How well do first-principles methods describe SrNi12B6 (R-3m)?

Lattice constant a
- calculated, DFT (r2SCAN): 9.517 Å
- expt.: 9.59 Å (X-ray diffraction)

Lattice constant c
- calculated, DFT (r2SCAN): 7.368 Å
- expt.: 7.455 Å

Volume
- calculated, DFT (r2SCAN): 10.14 Å³/atom
- calculated, DFT (PBE): 10.41 Å³/atom
- expt.: 10.42 Å³/atom (diffraction)